DFT results

Within DFT (PBE), Zr2CoP2 (space group P63/mmc) is found to have a maximum spin magnetic moment on a single atom of 0.000 Bohr magnetons.

As measured, BiFeO3 (R3c) at ambient pressure has an ordered moment of 3.8 μB (for Fe, approximate). Within r2SCAN meta-GGA, BiFeO3 (space group R3m) (at 2.5 GPa) (remark: doubtful) is found to have a maximum spin magnetic moment on a single atom of 3.685 Bohr magnetons.

BaSrReSnO<sub>6</sub> (space group P3m1) was studied in DFT (PBEsol), where its maximum spin magnetic moment on a single atom equals 0.342 Bohr magnetons.

When unstrained YbMn2Sb2 (P-3m1) is measured, the ordered moment is 3.6 μB (for Mn, give or take 0.1, by neutron diffraction). Within r²SCAN+rVV10, YbMn<sub>2</sub>Sb<sub>2</sub> (space group P-3m1) (ε<sub>biax</sub> = -2% in the (0001) plane) (remark: 4f levels left out; 4f moments left out) is found to have a maximum spin magnetic moment on a single atom of 4.168 Bohr magnetons, a total energy per atom referenced to zero strain of 6.590 meV per atom and an average in-plane stress (tensile positive) of -2.103 GPa.

In the lab, FePO4 (Pnma) shows an ordered moment of 4.15 μB (for Fe, at 2 K, by neutron diffraction, on a powder). Within rSCAN, heterosite FePO<sub>4</sub> (remark: not the ground state) is found to have a maximum spin magnetic moment on a single atom of 4.181 Bohr magnetons.

tetragonal RbKCuBr4 (rubidium potassium copper bromide) (space group I-4m2, tetragonal) was studied in DFT (PBEsol), where its maximum spin magnetic moment on a single atom equals 0.417 Bohr magnetons.

NaFeSn<sub>2</sub>O<sub>6</sub> (space group C2/c) (ε<sub>biax</sub> = -0.8% in the (001) plane) was studied in DFT (PBEsol) (remark: not the ground state), where its maximum spin magnetic moment on a single atom equals 3.977 Bohr magnetons, its total energy per atom referenced to zero strain equals 0.624 meV per atom and its average in-plane stress (tensile positive) equals -0.748 GPa.

Within PBE+U, BaCa<sub>2</sub>V<sub>2</sub>O<sub>7</sub> (space group Cmcm) is found to have a maximum spin magnetic moment on a single atom of 0.970 Bohr magnetons.

Experiment gives SrFeO3 (Pm-3m) an ordered moment of 2.96 μB (for Fe, at 2 K, by neutron diffraction, on a single crystal). cubic perovskite SrFeO<sub>3</sub> was studied in PBE+U, where its maximum spin magnetic moment on a single atom equals 3.651 Bohr magnetons.

Ni<sub>3</sub>ZnTa<sub>2</sub>O<sub>9</sub> (space group P3c1) was studied in PBE+U, where its maximum spin magnetic moment on a single atom equals 1.790 Bohr magnetons.

Within PBEsol+U, CrFeO3 (space group R3c) is found to have a maximum spin magnetic moment on a single atom of 3.890 Bohr magnetons.

trigonal WVS2Te2 (space group P3m1, trigonal) (+4.5% biaxial strain in the (0001) plane) was studied in HSE03, where its maximum spin magnetic moment on a single atom equals 1.337 Bohr magnetons.

Within HSEsol, Cu<sub>2</sub>CdSnO<sub>4</sub> (space group P-3m1) (under an applied pressure of 20 GPa) is found to have a maximum spin magnetic moment on a single atom of 0.184 Bohr magnetons.

Within r2SCAN meta-GGA, Na2Cr2O3F2 (space group C2/m) is found to have a maximum spin magnetic moment on a single atom of 2.850 Bohr magnetons.

Measurements on Na2CoSiO4 (phase not stated) find an ordered moment of 2.7 μB (for Co, 1.2 K). Na2CoSiO4 (space group C2/m) was studied in DFT (PBEsol), where its maximum spin magnetic moment on a single atom equals 2.522 Bohr magnetons.

CsVMo2O8 (space group P-3m1) (at 8 GPa) was studied in DFT (PBEsol), where its maximum spin magnetic moment on a single atom equals 1.448 Bohr magnetons.

Within DFT (PBEsol), Mn<sub>2</sub>ZrTiO<sub>6</sub> (space group R3) (remark: not the ground state) is found to have a maximum spin magnetic moment on a single atom of 3.945 Bohr magnetons.

Within r2SCAN meta-GGA, Cu<sub>2</sub>CrF<sub>6</sub> (space group P4<sub>2</sub>/mnm) is found to have a maximum spin magnetic moment on a single atom of 2.900 Bohr magnetons.

Within HSE06 hybrid DFT, Sr<sub>2</sub>TiMnO<sub>6</sub> (space group P4/mmm) (ε<sub>biax</sub> = +1.6% in the (001) plane) (remark: not the ground state) is found to have a maximum spin magnetic moment on a single atom of 2.925 Bohr magnetons.

Experimentally, BaMnO3 (P63/mmc) has an ordered moment of 1.31 μB (for Mn, 1.7 K, neutron powder diffraction). 2H-BaMnO3 (space group P63/mmc) was studied in LDA+U, where its maximum spin magnetic moment on a single atom equals 2.969 Bohr magnetons.

Within PBE+U, ZnRhCrO<sub>4</sub> (space group P4<sub>3</sub>22) is found to have a maximum spin magnetic moment on a single atom of 2.940 Bohr magnetons.

Within PBE+U, CsVO<sub>2</sub>F<sub>2</sub> (space group Pnma) is found to have a maximum spin magnetic moment on a single atom of 0.000 Bohr magnetons.

Ag<sub>2</sub>CoBi (space group Fm-3m) was studied in DFT-LDA, where its maximum spin magnetic moment on a single atom equals 1.087 Bohr magnetons.

tetragonal KTi2TaO6 (potassium titanium tantalum oxide) (space group P4mm, tetragonal) was studied in HSE03 (remark: not the ground state), where its maximum spin magnetic moment on a single atom equals 1.153 Bohr magnetons.

Within r2SCAN meta-GGA, Sr2LaNiO5 (space group Cmc21) is found to have a maximum spin magnetic moment on a single atom of 1.920 Bohr magnetons.

DyTaO4 (space group P2/c) (-1% uniaxial strain along [010]) was studied in r²SCANh (remark: not the ground state), where its maximum spin magnetic moment on a single atom equals 4.940 Bohr magnetons.

Within AM05, Sr<sub>2</sub>CoWS<sub>6</sub> (space group Fm-3m) (under an applied pressure of 8 GPa) is found to have a maximum spin magnetic moment on a single atom of 0.562 Bohr magnetons.

Within r2SCAN meta-GGA, V<sub>4</sub>B<sub>6</sub>O<sub>15</sub> (space group R3) is found to have a maximum spin magnetic moment on a single atom of 1.830 Bohr magnetons.

ordered MnSe<sub>0.5</sub>Te<sub>0.5</sub> (space group Cm) was studied in HSEsol, where its maximum spin magnetic moment on a single atom equals 4.378 Bohr magnetons.

WFeCu<sub>2</sub>Sb<sub>2</sub> (space group P4mm) was studied in DFT (PBEsol), where its maximum spin magnetic moment on a single atom equals 1.744 Bohr magnetons.

Within r2SCAN meta-GGA, Li<sub>6</sub>Mn<sub>2</sub>CoO<sub>6</sub> (space group C2/c) is found to have a maximum spin magnetic moment on a single atom of 4.330 Bohr magnetons.

Within DFT (PBEsol), GaVCGe (space group P3m1) (under an applied pressure of 4.5 GPa) (remark: doubtful) is found to have a maximum spin magnetic moment on a single atom of 0.294 Bohr magnetons.